Computed values

orthorhombic tantala (Ta2O5) in Cmmm, #65, started as Cmmm
functional: PBE0@PBE
calculated min. direct gap: 5.189 eV
measured: Ta2O5 (Amm2): band gap 4.0 eV (powder, diffuse reflectance)